Q: What does PET-OMat-S (machine-learned potential) give for monoclinic BaGe$_2$O$_5$ [C2/m] (remark: without LO-TO splitting)?
A: The highest-frequency Γ mode without LO–TO splitting is 762 cm⁻¹.

Q: What does r²SCAN+D3(BJ) give for trigonal Ga$_3$Se$_2$S [P3m1] (-0.75% isotropic strain within the (0001) plane)?
A: The direction-averaged hole mass m$_h$ (harmonic mean) is 0.383 m₀, the strain energy per atom is 1.210 meV atom⁻¹ and the avg. in-plane stress (+ = tension) is -1.019 GPa.

Q: What does DSH give for tetragonal HfZrGe$_2$O$_8$ [P$\bar{4}$2m]?
A: The reflectance at 589 nm is 12.76 %, the refractive index at 589 nm is 2.111, the k (589 nm) is 0.000, the refractive index at 193 nm is 2.423 and the k (193 nm) is 0.312.

Q: What does LAK give for rhombohedral SrMnO$_3$ [R$\bar{3}$c] (remark: not the ground state)?
A: The volume is 11.4 Å^3/atom.
Measurements on SrMnO3 (P63/mmc) find a volume of 11.64 Å³/atom (diffraction).

Task: estimate the MACE-MPA-0 (machine-learned potential) result for CoRuNi16 [C2/m].
Answer: volume 11.1 Å^3/atom

Task: estimate the r2SCAN meta-GGA result for orthorhombic MnB$_4$ [Pnnm] (+2.25% [100] uniaxial strain).
Answer: reflectance at 589 nm 39.29 %, refractive index at 589 nm 3.819, refractive index at 193 nm 2.078 and k (193 nm) 1.933

Q: What does PET-OMAD-S (machine-learned potential) give for monoclinic RbCN [Cc] (P = 0.5 GPa)?
A: The bulk modulus K is 16 GPa.

Task: estimate the r2SCAN meta-GGA result for tetragonal CdGa$_2$ [I4/mmm].
Answer: formation enthalpy 0.13 eV/atom

Task: estimate the DFT-LDA result for orthorhombic La$_2$Ni$_3$ [Cmce] (uniaxial ε_[001] = +2%, ε$_⊥$ = 0).
Answer: DOS within ~0.2 eV of E$_F$ 0.847 states/eV per atom, strain energy per atom 2.802 meV atom⁻¹ and uniaxial stress (+ tensile, − compressive) 2.404 GPa

Q: What does DFT (PBEsol) give for Sr2RuAlSe6 [Fm-3m]?
A: The reflectance at 589 nm is 41.78 %, the refractive index at 589 nm is 1.962, the k (589 nm) is 2.170, the refractive index at 193 nm is 1.656 and the k (193 nm) is 1.653.

Q: What does r2SCAN meta-GGA give for tetragonal InTe [I4/mcm] (+1.6% uniaxial strain along [001])?
A: The average transverse strain is -0.414 %.

Task: estimate the rVV10 result for triclinic C$_{10}$H$_6$N$_2$O$_4$ [P$\bar{1}$] (P = 3 GPa).
Answer: frequency of the lowest Γ-point optical mode (negative values denote imaginary frequencies) 64.56 cm⁻¹

Task: estimate the DFT-LDA result for trigonal InGa$_5$P$_2$As$_4$ [P3m1] (remark: doubtful: it includes the strain energy of another functional's geometry).
Answer: formation enthalpy -0.28 eV/atom

Q: What does PET-MAD-S 1.6 (machine-learned potential) give for Sc4Po3Te [Pm-3m]?
A: The volume is 27.1 Å^3/atom.

Task: estimate the r2SCAN meta-GGA result for SrCaNI [P63mc] (remark: doubtful).
Answer: direction-averaged hole mass m$_h$ (harmonic mean) 5.462 m₀

Task: estimate the DFT (PBEsol) result for hexagonal Mg$_7$Pb [P$\bar{6}$m2].
Answer: bulk modulus K 39 GPa